{"formula": "orthorhombic Sr2GdCu3O7", "sg": "Pmmm, #47", "xc": "r2SCAN+U", "incompressibility [GPa]": 136}
{"formula": "AgCd2GaTe4", "sg": "I-42m", "xc": "r2SCAN+rVV10", "incompressibility [GPa]": 46}
{"formula": "rhombohedral Fe4Ni", "sg": "R-3m, #166", "lab value": "Fe0.8Ni0.2 (alloy, ε (hcp), P63/mmc): bulk modulus 171.8 GPa (high-pressure phase, extrapolated to zero pressure, diamond-anvil XRD)", "xc": "r2SCAN", "incompressibility [GPa]": 179}
{"formula": "Ca3(BO3)As", "sg": "P63/mmc", "xc": "r2SCAN+rVV10", "incompressibility [GPa]": 72}
{"formula": "tetragonal Mg2Ni2H5", "sg": "P4/mmm, #123", "xc": "r2SCAN", "incompressibility [GPa]": 107}
{"formula": "CaAgSb", "sg": "Pnma", "xc": "r2SCAN+rVV10", "incompressibility [GPa]": 59}
{"formula": "melilite-type Ba2CoGe2O7", "xc": "r2SCAN+U", "incompressibility [GPa]": 83}
{"formula": "In2AlSb3", "sg": "Imm2", "xc": "r2SCAN+rVV10", "incompressibility [GPa]": 50}
{"formula": "O3-NaTiO2", "sg": "R-3m", "xc": "r2SCAN", "incompressibility [GPa]": 133}
{"formula": "cubic sodium hexafluoroantimonate(V)", "sg": "Fm-3m, #225", "xc": "r2SCAN", "incompressibility [GPa]": 25}
{"formula": "tetragonal FeCo5Ga4", "sg": "P4/mmm, #123", "xc": "r2SCAN", "incompressibility [GPa]": 186}
{"formula": "rhombohedral Pb2TeSe", "sg": "R-3m, #166", "xc": "r2SCAN+rVV10", "incompressibility [GPa]": 49}
{"formula": "tetragonal Li2CaGeSe4", "sg": "I-42m, #121", "xc": "r2SCAN", "incompressibility [GPa]": 38}
{"formula": "rhombohedral La2Fe2Co15", "sg": "R-3m, #166", "xc": "r2SCAN", "incompressibility [GPa]": 134}
{"formula": "cubic Mn2Al3", "sg": "P4_132, #213", "xc": "r2SCAN", "incompressibility [GPa]": 85}
{"formula": "Sr2BN2F", "sg": "Pnma", "xc": "r2SCAN", "incompressibility [GPa]": 73}
{"formula": "Ti2VO5", "sg": "Cmcm", "xc": "r2SCAN+U", "incompressibility [GPa]": 190}
{"formula": "tetragonal TaAu4", "sg": "I4/mmm, #139", "xc": "r2SCAN", "incompressibility [GPa]": 169}
{"formula": "monoclinic Mn4Al3", "sg": "C2/m, #12", "xc": "r2SCAN", "incompressibility [GPa]": 75}
{"formula": "orthorhombic Ta3Nb2B6", "sg": "Cmmm, #65", "xc": "r2SCAN", "incompressibility [GPa]": 295}
{"formula": "tetragonal Rh4Zn3As", "sg": "P4/mmm, #123", "xc": "PBEsol", "incompressibility [GPa]": 205}
{"formula": "orthorhombic Zn2GeS4", "sg": "Pmn2_1, #31", "xc": "r2SCAN", "incompressibility [GPa]": 43}
{"formula": "orthorhombic neodymium chromite", "sg": "Pnma, #62", "xc": "r2SCAN+U", "incompressibility [GPa]": 193}
{"formula": "orthorhombic SrMn2F6", "sg": "Pnma, #62", "xc": "r2SCAN+U", "incompressibility [GPa]": 77}
{"formula": "V8N", "sg": "P42/mnm", "xc": "r2SCAN", "incompressibility [GPa]": 214}
{"formula": "antiperovskite Sc3InN", "xc": "r2SCAN", "incompressibility [GPa]": 113}
{"formula": "cubic manganese tetraboride", "sg": "Im-3m, #229", "lab value": "MnB4 (monoclinic, Peierls-distorted, P21/c): bulk modulus 254 GPa (synchrotron powder X-ray diffraction in diamond anvil cell)", "xc": "r2SCAN", "incompressibility [GPa]": 237}
{"formula": "orthorhombic Pt5Al3", "sg": "Pbam, #55", "xc": "r2SCAN", "incompressibility [GPa]": 221}
{"formula": "tetragonal ZrRhGa5", "sg": "P4/mmm, #123", "xc": "r2SCAN", "incompressibility [GPa]": 119}
{"formula": "rhombohedral CdIn4Sb4S", "sg": "R3m, #160", "xc": "r2SCAN+rVV10", "incompressibility [GPa]": 47}
{"formula": "orthorhombic Hg2CdSe2S", "sg": "Cmc2_1, #36", "xc": "r2SCAN+rVV10", "incompressibility [GPa]": 56}
{"formula": "Mn2AlB2 MAB phase", "sg": "Cmmm", "case": "no spin", "xc": "r2SCAN", "incompressibility [GPa]": 258}